DFT results

As measured, CuBr (zincblende, F-43m) at ambient pressure has a = 5.691 Å. As measured, CuBr (γ, F-43m) at ambient pressure has a density of 5.132 g/cm³ (289 K, pycnometry). According to DFT-HSE06, γ-CuBr (pressure: 2 GPa) has a unit cell dimension a of 5.653 Å, a density of 5.274 g/cm³, a mean nearest-neighbour distance of 2.448 Å, a shortest Br nearest-neighbour distance of 2.448 Å, a longest Br–neighbour distance in the first coordination sphere of 2.448 Å and a relative volume variation of -4.601 %.
As measured, CdO (halite type, Fm-3m) has a density of 8.21 g/cm³. According to DFT-r2SCAN, CdO (No. 216) has a unit cell dimension a of 5.094 Å, a density of 6.453 g/cm³, a mean nearest-neighbour distance of 2.206 Å and an average distance from O to its 4 nearest neighbors of 2.206 Å.
According to DFT-PBEsol, SrZn2O3 (No. 71) (-4.5% biaxial strain parallel to (001)) has a unit cell dimension a of 3.152 Å, a lattice constant b of 4.064 Å, a cell parameter along the c axis of 10.85 Å, a density of 6.365 g/cm³, a mean nearest-neighbour distance of 2.111 Å and a shortest Sr nearest-neighbour distance of 2.572 Å.
At the DFT-r2SCAN level, BeZnTe2 (No. 31) shows a unit cell dimension a of 4.155 Å, a lattice constant b of 8.338 Å, a cell parameter along the c axis of 5.883 Å, a density of 5.372 g/cm³, a mean nearest-neighbour distance of 2.492 Å and a shortest Be nearest-neighbour distance of 2.445 Å.
According to DFT-r2SCAN, TiFePt2 (No. 69) has a unit cell dimension a of 5.497 Å, a lattice constant b of 5.500 Å, a cell parameter along the c axis of 7.645 Å, a density of 14.19 g/cm³, a mean nearest-neighbour distance of 2.726 Å and an average distance from Fe to its 12 nearest neighbors of 2.734 Å.
According to DFT-r2SCAN, ScTe2 (No. 2) has a unit cell dimension a of 4.156 Å, a lattice constant b of 5.844 Å, a cell parameter along the c axis of 8.033 Å, a density of 5.348 g/cm³, a mean nearest-neighbour distance of 2.865 Å and a mean Te NN distance of 2.839 Å.
At the DFT-r2SCAN level, WPd2Ag (No. 123) shows a unit cell dimension a of 2.783 Å, a cell parameter along the c axis of 8.020 Å, a density of 13.48 g/cm³ and a mean nearest-neighbour distance of 2.747 Å.
According to DFT-r2SCAN, Ca2SeTe (No. 166) has a unit cell dimension a of 4.355 Å, a cell parameter along the c axis of 21.42 Å, a density of 4.060 g/cm³, a mean nearest-neighbour distance of 3.051 Å and a smallest separation between any calcium atom and another atom of 3.018 Å.
At the DFT-HSE06 level, KHBr2 (No. 166) (-3.6% axial strain in the [1-100] direction) shows a unit cell dimension a of 5.076 Å, a cell parameter along the c axis of 19.34 Å, a density of 2.246 g/cm³, a mean nearest-neighbour distance of 2.104 Å, a shortest Br nearest-neighbour distance of 1.696 Å and a longest Br–neighbour distance in the first coordination sphere of 1.696 Å.
According to DFT-r2SCAN, La2Sc3P4As (No. 44) (+1.6% biaxial strain parallel to (010)) has a unit cell dimension a of 4.063 Å, a lattice constant b of 5.699 Å, a cell parameter along the c axis of 20.32 Å, a density of 4.317 g/cm³, a mean nearest-neighbour distance of 2.802 Å and a shortest As nearest-neighbour distance of 2.752 Å.
According to DFT-r2SCAN, InAl2P3 (No. 119) (-1% biaxial strain parallel to (001)) has a unit cell dimension a of 3.925 Å, a cell parameter along the c axis of 17.03 Å, a density of 3.313 g/cm³, a mean nearest-neighbour distance of 2.396 Å, a shortest Al nearest-neighbour distance of 2.368 Å and a longest Al–neighbour distance in the first coordination sphere of 2.382 Å.
At the DFT-r2SCAN level, Be4SeTe3 (No. 115) (pressure: 2 GPa) shows a unit cell dimension a of 3.887 Å, a cell parameter along the c axis of 10.94 Å, a density of 5.000 g/cm³, a mean nearest-neighbour distance of 2.361 Å, a shortest Te nearest-neighbour distance of 2.406 Å and a longest Te–neighbour distance in the first coordination sphere of 2.411 Å.
According to DFT-r2SCAN, CsZnTlF4 (I4mm) (+1% uniaxial strain along [001]) has a unit cell dimension a of 4.171 Å, a cell parameter along the c axis of 14.77 Å, a density of 6.189 g/cm³, a mean nearest-neighbour distance of 2.260 Å, a shortest Tl nearest-neighbour distance of 2.779 Å and a longest Tl–neighbour distance in the first coordination sphere of 2.950 Å.
According to DFT-r2SCAN, Ba4SiGeS4Se4 (Pm) (+0.75% uniaxial strain along [010]) has a unit cell dimension a of 6.965 Å, a lattice constant b of 6.931 Å, a cell parameter along the c axis of 9.036 Å, a density of 4.398 g/cm³, a mean nearest-neighbour distance of 2.507 Å and a shortest Ba nearest-neighbour distance of 3.197 Å.
Experiment gives unstrained GeS2 (II, I-42d) a = 5.48, c = 9.14 Å. Experiment gives unstrained GeS2 (phase not stated) a density of 2.9 g/cm³. According to DFT-HSE06, GeS2 (No. 122) (+1.5% biaxial strain parallel to (001)) has a unit cell dimension a of 5.818 Å, a cell parameter along the c axis of 8.877 Å, a density of 3.023 g/cm³, a mean nearest-neighbour distance of 2.227 Å, a shortest Ge nearest-neighbour distance of 2.227 Å and a longest Ge–neighbour distance in the first coordination sphere of 2.227 Å.
At the DFT-r2SCAN level, MgZnO2 (No. 115) (pressure: 4.5 GPa) shows a unit cell dimension a of 3.209 Å, a cell parameter along the c axis of 4.451 Å, a density of 4.408 g/cm³, a mean nearest-neighbour distance of 1.947 Å, a shortest Zn nearest-neighbour distance of 1.964 Å and a longest Zn–neighbour distance in the first coordination sphere of 1.964 Å.
According to DFT-HSE06, Ga4NAs2Sb (No. 121) (pressure: 1 GPa) has a unit cell dimension a of 5.506 Å, a cell parameter along the c axis of 10.67 Å, a density of 5.794 g/cm³, a mean nearest-neighbour distance of 2.187 Å, a shortest As nearest-neighbour distance of 2.448 Å and a longest As–neighbour distance in the first coordination sphere of 2.448 Å.
At the DFT-r2SCAN level, InAl3P2As2 (No. 156) shows a unit cell dimension a of 4.010 Å, a cell parameter along the c axis of 13.19 Å, a density of 3.684 g/cm³ and a mean nearest-neighbour distance of 2.422 Å.
At the DFT-r2SCAN level, Ga5Al3Sb4As4 (No. 38) (+3% axial strain in the [100] direction) shows a unit cell dimension a of 4.307 Å, a lattice constant b of 16.71 Å, a cell parameter along the c axis of 11.68 Å, a density of 4.807 g/cm³, a mean nearest-neighbour distance of 2.540 Å and a shortest Sb nearest-neighbour distance of 2.617 Å.
According to DFT-r2SCAN, HfZrN2O (No. 107) (pressure: 9 GPa) has a unit cell dimension a of 3.920 Å, a cell parameter along the c axis of 10.85 Å, a density of 6.250 g/cm³, a mean nearest-neighbour distance of 1.995 Å, a shortest O nearest-neighbour distance of 1.917 Å and a longest O–neighbour distance in the first coordination sphere of 1.934 Å.
At the DFT-r2SCAN level, GaAl2P2As (No. 119) (+1.5% biaxial strain parallel to (001)) shows a unit cell dimension a of 3.971 Å, a cell parameter along the c axis of 16.37 Å, a density of 3.353 g/cm³, a mean nearest-neighbour distance of 2.398 Å, a shortest P nearest-neighbour distance of 2.387 Å and a longest P–neighbour distance in the first coordination sphere of 2.394 Å.
According to DFT-r2SCAN, AuCoO2 (No. 166) has a unit cell dimension a of 2.883 Å, a cell parameter along the c axis of 18.25 Å, a density of 10.91 g/cm³, a mean nearest-neighbour distance of 1.960 Å and an average distance from Co to its 6 nearest neighbors of 1.915 Å.
In experiments on TiGe2 (Fddd), a = 8.611, b = 5.031, c = 8.789 Å (powder XRD, on the paper's own axes) and the density is 6.69 g/cm³ (TiSi2 type, X-ray). At the DFT-r2SCAN level, C54 TiGe2 shows a unit cell dimension a of 5.031 Å, a lattice constant b of 8.617 Å, a cell parameter along the c axis of 8.755 Å, a density of 6.760 g/cm³ and a mean nearest-neighbour distance of 2.622 Å.
Measurements on unstrained NaH2N (orthorhombic, Fddd) find a density of 1.39 g/cm³. At the HSE06+D3 level, NaH2N (No. 113) (-1% biaxial strain parallel to (001)) shows a unit cell dimension a of 4.266 Å, a density of 1.709 g/cm³, a mean nearest-neighbour distance of 1.374 Å, a shortest N nearest-neighbour distance of 1.024 Å, a longest N–neighbour distance in the first coordination sphere of 1.024 Å and an out-of-plane strain ε⊥ for the (001) orientation of 1.181 %.